Computed values

When a 2D sheet of TiSnS4 is calculated with LDA (VWN), the density of states N(E) averaged over approximately EF ± 0.2 eV is 0.160 states/eV per atom.
We ran PBE on Ag2CuSn [No. 25] (biaxially strained by -2% in the (001) plane) and found that its strain-induced change in total energy is 5.284 meV per atom and its mean in-plane normal stress in the tension-positive convention is -2.094 GPa.
When Ga2CS [No. 160] (uniaxial strain ε = +2% along [0001]) is calculated with r2SCAN+D3(BJ), the calculated band gap is 1.2 eV.
When TlBiS2 [R-3m] is calculated with RPBE, the harmonic average of the effective mass of holes over crystal directions is 0.323 m₀.
We ran rVV10 on CdPbSe2 [No. 187] and found that its mean atomic volume is 35 A^3/atom.
We ran r²SCAN on CuCl2 [No. 123] (remark: doubtful) and found that its density of states N(E) averaged over approximately EF ± 0.2 eV is 0.516 states/eV per atom.
When CdSiN2 [No. 160] (at 16 GPa) is calculated with PBE, the unit-cell parameter a is 3.047 Å, the c-axis lattice parameter is 17.01 Å, the volumetric mass density is 6.139 g cm⁻³, the average nearest-neighbour interatomic distance is 1.806 Å, the shortest N–X distance (X in the first shell) is 1.609 Å and the longest N–X distance (X = first-shell neighbor) is 1.871 Å.
When GeSb2S4 [I-4m2] is calculated with SevenNet-l3i5 (machine-learned potential), the E_form is -0.1 eV atom⁻¹.
When CdZnTe2 [P3m1] (+1.5% uniaxial strain along [11-20]) is calculated with PET-MAD-S 1.6 (machine-learned potential), the strain-induced change in total energy is 0.899 meV per atom and the axial stress under uniaxial loading (tensile positive) is 0.630 GPa.
When BN [F-43m] is calculated with PBEsol, the mean atomic volume is 6 A^3/atom. As measured, it has a volume of 5.91 Å³/atom (diffraction).
When KScTi2O6 [No. 123] is calculated with PBEsol (remark: doubtful: it includes the strain energy of another functional's geometry), the E_form is -2.9 eV atom⁻¹.
We ran r2SCAN+rVV10 on Li4CaCdSi2 [No. 166] and found that its density of states N(E) averaged over approximately EF ± 0.2 eV is 0.182 states/eV per atom.
We ran PBEsol on Eu2PtAu [No. 225] ((001)-plane biaxial strain: +2.4%, cell clamped out of plane) and found that its net spin moment is 3.5 μB per atom.
We ran PBE on Hf3ZrTi2N6 [Pm] (-0.75% biaxial strain in the (001) plane) and found that its longest Ti–X distance (X = first-shell neighbor) is 2.244 Å and its lattice strain Δd/d0 of the (001) planes is 0.595 %.
We ran PBE on TaNbN2 [No. 187] and found that its mean atomic volume is 11 A^3/atom.
When AuIn2 [No. 225] is calculated with PBEsol, the mean atomic volume is 23 A^3/atom. In experiments on AuIn2 (Fm-3m), the volume is 22.91 Å³/atom (diffraction).
When Hf2Zr3TiN6 [No. 156] is calculated with PET-OMAD-S (machine-learned potential), the lowest optical-branch frequency at the BZ center (negative for an imaginary mode) is 78.11 cm^-1.
When HgCdSTe [P-4m2] (on the lattice of HgZnSTe) is calculated with HSE06, the calculated band gap is 0.7 eV.
When Sr2HfPbO6 [Fm-3m] is calculated with MACE-MPA-0 (machine-learned potential) (remark: without LO-TO splitting), the highest optical phonon frequency at Γ is 775 cm^-1.
We ran MACE-MPA-0 (machine-learned potential) on Ti2W3 [No. 12] and found that its lowest optical-branch frequency at the BZ center (negative for an imaginary mode) is 111.3 cm^-1.
We ran PBE on B1 InSe and found that its density of states N(E) averaged over approximately EF ± 0.2 eV is 0.516 states/eV per atom, its avg. Fermi velocity vF is 8.152 10⁵ m/s, its Voigt–Reuss–Hill shear modulus is 11.84 GPa, its VRH Young's modulus is 32.94 GPa, its stiffness matrix element C11 is 62.22 GPa and its stiffness matrix element C12 is 44.70 GPa.
We ran MACE-MPA-0 (machine-learned potential) on antiperovskite CdCNi3 [Pm-3m] (remark: without LO-TO splitting) and found that its highest optical phonon frequency at Γ is 438 cm^-1.
We ran PW91 on InPb2BiO6 [No. 225] and found that its calculated band gap is 0.0 eV.
When CaNi4PbSi2 [No. 187] is calculated with PBEsol, the unit-cell parameter a is 3.896 Å, the c-axis lattice parameter is 9.413 Å, the volumetric mass density is 7.223 g cm⁻³ and the average nearest-neighbour interatomic distance is 2.447 Å.